Formula	Symmetry	Case	Functional	Remark	Result	experiment
La2YLuO6	P3m1	-	SevenNet-l3i5 (machine-learned potential)	-	lowest zone-centre optic mode frequency (negative when imaginary) 56.15 1/cm	-
tetragonal NbGaCaSrO$_6$	I$\bar{4}$, tetragonal	-	MACE-MPA-0 (machine-learned potential)	-	average volume per atom 12.4 Å3/atom	-
BiSb	R3m	+4.5% biaxial strain in the (11-20) plane, other dimensions held	PBE	-	total energy per atom referenced to zero strain 27.96 meV/atom; average in-plane stress (tensile positive) 2.587 GPa	-
trigonal ordered Cd$_{0.5}$Zn$_{0.5}$Se$_{0.5}$Te$_{0.5}$	P3m1, trigonal	-	GW (G₀W₀@PBE)	-	calculated minimum direct energy gap 1.474 eV	-
trigonal Al$_2$LuYO$_6$	P$\bar{3}$m1, trigonal	-	r2SCAN	-	cell parameter a 3.414 Å; lattice parameter c 11.44 Å; ρ 5.954 g/cm3; mean nearest-neighbour (NN) spacing 1.927 Å	-
trigonal ordered Mg$_{0.25}$Cd$_{0.75}$O	P3m1, trigonal	+1% uniaxial strain along [0001], other dimensions held	LDA	-	mean nearest-neighbour (NN) spacing 2.093 Å; shortest Cd–neighbor distance in the first coordination shell 2.159 Å; largest Cd–ligand distance in the first coordination shell 2.188 Å	-
La3TiAl2O9	Cmmm	+1.6% biaxial strain in the (001) plane	r2SCAN	-	average volume per atom 11.5 Å3/atom	-
LiBSe2	Cm	-	PET-OMat-S (machine-learned potential)	-	formation enthalpy -0.41 eV/atom	-
hexagonal CoCrMo$_3$Hf$_9$	P6$_3$/mmc, hexagonal	-	PBE	-	maximum local spin moment 0.000 Bohr magnetons	-
ordered Cd$_{0.75}$Zn$_{0.25}$Br$_2$	-	two-dimensional structure	RPBE	-	electron effective mass 0.35 m0	-
tetragonal ordered SrTi$_{0.5}$Hf$_{0.5}$O$_3$	P4/mmm, tetragonal	-	TPSS	-	average volume per atom 13.1 Å3/atom	-
high tridymite (silica)	-	+1.6% biaxial strain in the (10-10) plane, other dimensions held	HSE06@PBE	-	calculated minimum direct energy gap 7.084 eV	unstrained SiO2 (P42/mnm): optical gap = 8.75 eV (single crystal, 290 K, optical absorption threshold)
HfTiS4	P2/m	-	r²SCAN+rVV10	-	average volume per atom 20.8 Å3/atom	-
wurtzite gallium phosphide	P6$_3$mc, hexagonal	+1% uniaxial strain along [11-20]	MS2	-	lowest zone-centre optic mode frequency (negative when imaginary) 75.99 1/cm	-
monoclinic Ta$_2$YLuO$_8$	C2, monoclinic	-	PBEsol	doubtful	electron effective mass 1.40 m0	-
tetragonal MnBaPAs	I4/mmm, tetragonal	-	PBEsol	-	cell parameter a 3.917 Å; lattice parameter c 23.09 Å; ρ 5.590 g/cm3; mean nearest-neighbour (NN) spacing 2.687 Å; shortest Mn–neighbor distance in the first coordination shell 2.335 Å; largest Mn–ligand distance in the first coordination shell 2.335 Å	-
rhombohedral ordered Ga$_{0.5}$Al$_{0.5}$N	R$\bar{3}$m, rhombohedral	-	PBEsol	-	cell parameter a 2.925 Å; lattice parameter c 14.33 Å; ρ 5.849 g/cm3; mean nearest-neighbour (NN) spacing 2.055 Å; shortest N–neighbor distance in the first coordination shell 2.040 Å; largest N–ligand distance in the first coordination shell 2.098 Å	-
orthorhombic lutetium monosilicide	Cmcm, orthorhombic	-	optB88-vdW	-	DOS near E$_F$ (about ±0.2 eV) 0.468 states/eV per atom; average Fermi velocity 4.965 10⁵ m/s	-
Al3PAsSb	P3m1	at 8 GPa	PBE	without LO-TO splitting	highest Γ-point phonon frequency 453 1/cm	-
orthorhombic In$_2$ScYN$_4$	Imma, orthorhombic	Imma order with 46% unlike pairs	AM05	doubtful: it includes the strain energy of another functional's geometry	relative energy E$_{rel}$ (reference: Cmmm ordering) -16.45 meV/atom	-
wurtzite boron arsenide	P6$_3$mc, hexagonal	-2% biaxial strain in the (0001) plane	PBE	without LO-TO splitting	highest Γ-point phonon frequency 711 1/cm	unstrained BAs (zinc blende, F-43m): highest zone-centre phonon = 698 cm⁻¹ (single crystal, 294 K, Raman spectroscopy)
Sr2PbSnO6	P4/mmm	at 4 GPa	LDA	-	average volume per atom 13.5 Å3/atom	-
hexagonal ordered GaTe$_{0.5}$Se$_{0.5}$	P6$_3$mc, hexagonal	-	PBE0@PBE	-	calculated minimum direct energy gap 1.505 eV	GaTe0.5Se0.5 (alloy, monoclinic, C2/m): band gap = 1.8 eV (nanostructure, photoluminescence)
orthorhombic Ru$_2$SrSnO$_6$	Imm2, orthorhombic	-	PW91	-	magnetization M 0.23 μ_B/atom	-